Q: What does DFT (r2SCAN) give for GdLu₂Cd₃ (space group Cmcm)?
A: The net spin moment is 1.40 μ_B/atom.

Task: estimate the r2SCAN+rVV10 result for YCCl (space group C2/m).
Answer: E_exfol 13.5 meV/Å^2

Task: estimate the r2SCAN+rVV10 result for normal spinel MgIn₂S₄.
Answer: volume per atom 22.3 Å3/atom
When it is measured, the volume is 21.80 Å³/atom (diffraction).

Q: What does r2SCAN+rVV10 give for KSnCl3 (space group P212121)?
A: The net spin moment is 0.00 μ_B/atom.

Q: What does DFT (r2SCAN) give for the (311) surface of ZrPtZn2 (space group Fm-3m)?
A: The surface energy γ is 1.40 J/m².

Task: estimate the r2SCAN+rVV10, against HSE06's band edges result for Se on Br's site in CsMgBr3 (space group P63/mmc).
Answer: position of the defect's donor level below E_CBM 4.46 eV, acceptor ionisation energy (E_A − E_V) 2.23 eV and deepest defect energy level (above the VBM or below the CBM, whichever is closer) 2.23 eV

Task: estimate the DFT (r2SCAN) result for the ZnIn₂Al₂O₇(101̄1) surface (space group R3m) (remark: may be polar).
Answer: surface energy γ 1.27 J/m²

Q: What does r2SCAN+rVV10 give for HgTh(AsO4)2 (space group I-4m2)?
A: The formation enthalpy is -1.97 eV atom⁻¹.

Q: What does our DFT code (PBE) give for Pt3Zn/Ru(0001) at +2% strain, 120 °C?
A: The lowest energy of exchange with the subsurface layer is 1.15 eV, the metal–CO stretching frequency for on-top CO is 469 cm^-1 and the C–O stretching wavenumber of CO adsorbed at a top site is 2056 cm^-1.

Task: estimate the DFT (r2SCAN) result for Nb₂MoGaN (space group Cmcm).
Answer: formation enthalpy -0.61 eV atom⁻¹

Q: What does r2SCAN+rVV10 give for the SnS₂(111) surface (space group Fd3̄m)?
A: The ionisation energy I at the semilocal level is 6.40 eV and the χ (semilocal DFT) is 4.94 eV.
In experiments on SnS2 (P-3m1), the ionisation energy is 6.44 eV (single crystal, 300 K, slight surface contamination, possible band bending, XPS) and the electron affinity is 4.2 eV.

Task: estimate the DFT (PBE) result for NaW4P5 (space group P63/mmc) (no spin).
Answer: calculated density 9.55 g/cm3, E_coh 5.64 eV atom⁻¹ and D(E_F) 0.30 per eV per atom

Task: estimate the DFT (r2SCAN) result for the Ba₂NiP(110) surface (space group Cmcm) (alternative termination, non-spin-polarized) (remark: perhaps lowered by a distortion).
Answer: surface energy γ 0.25 J/m²

Q: What does DFT (r2SCAN) give for CaICl (space group P4/nmm)?
A: The calculated density is 2.38 g/cm3 and the E_coh is 3.73 eV atom⁻¹.

Task: estimate the DFT code (PBEsol) result for Si: the Si(001) surface with 1 P and 1 H added, and 3 Si removed, structure 4d7854.
Answer: energy relative to the starting structure -2.32 eV

Task: estimate the VASP (PBEsol with hybrid band edges) result for InP, doped with 10^16.7 cm⁻³ Mg, grown at 600 °C with anion share 0.7.
Answer: decimal logarithm of the hole number density per cubic centimetre 16.63, log10 of the compensating charge concentration in cm⁻³ 15.65, log₁₀ solid solubility (cm⁻³) 17.33 and solute supersaturation Δμ -0.132 eV

Q: What does the study of doping limits (r2SCAN, against HSE06's band edges) give for P-phase NaNbO3 (space group Pbcm)?
A: The n-type doping limit below the CBM is -0.40 eV and the E_pin(p-type) − E_VBM is 1.71 eV.

Task: estimate the DFT (r2SCAN) result for a neutral oxygen vacancy defect in AgCdSb₂O₇ (space group Imma) (μ_O at the O-rich limit).
Answer: ΔE_f 1.13 eV

Task: estimate the DFT (r2SCAN) result for LiMgBe3N3 (space group R-3m).
Answer: formation enthalpy -1.12 eV atom⁻¹

Task: estimate the r2SCAN+U result for KBaNiF₇ (space group P2₁/m).
Answer: formation enthalpy -2.75 eV atom⁻¹

Task: estimate the DFT (r2SCAN) result for the MnGa₄(110) surface (space group Im3̄m).
Answer: surface energy γ 1.31 J/m²

Q: What does r2SCAN+D4 give for LuOCl (space group P4/nmm)?
A: The volume per atom is 15.9 Å3/atom.

Q: What does PET-OMat, on slabs that it relaxed and DFT didn't give for GdOCl (space group P6̄m2) (face: (0 0 1))?
A: The weighted surface energy of the Wulff shape (slabs relaxed by MLIP only) is 0.27 J/m², the area fraction of the dominant facet family in the Wulff shape (slabs relaxed by MLIP only) is 66 %, the Wulff shape flatness (slabs relaxed with an MLIP only) is 4.4, the elongation of the equilibrium crystal habit, based on surface slabs optimised with a machine-learned potential alone is 1, the Wulff shape sphericity from slabs relaxed only with a machine-learned potential is 0.66 and the {001} facet fraction in the Wulff construction (MLIP-relaxed slabs, no DFT relaxation) is 66 %.

Q: What does DFT (r2SCAN) give for Ba₃RhAs (space group P3m1)?
A: The calculated band-gap energy is 1.04 eV.